First-principles data

Task: estimate the rev-vdW-DF2 result for monoclinic thallium gallium diselenide (remark: it relaxed far from the starting structure).
Answer: lattice constant a 10.837 Å, lattice constant b 10.844 Å, lattice constant c 15.761 Å and cell angle β 102.01 degrees
As measured, TlGaSe2 (C2/c) has a = 10.772, b = 10.771, c = 15.636 Å (monoclinic layered, literature crystal structure, on the paper's own axes).

Task: estimate the PBE0 result for rock-salt strontium selenide (remark: without LO-TO splitting).
Answer: top optical phonon 134 cm-1
Measurements on SrSe (Fm-3m) find a zone-centre TO phonon of 141 cm⁻¹.

Task: estimate the G0W0 from r2SCAN result for rock-salt lead telluride (lattice parameters and atomic positions from r2SCAN+rVV10).
Answer: calculated least direct gap 1.25 eV
In the lab, it shows a smallest direct gap of 0.32 eV (rocksalt, 300 K, direct).

Q: What does r2SCAN give for C15 GdPt2?
A: The volume is 18.8 Å³/atom.
In the lab, it shows a volume of 18.54 Å³/atom (diffraction).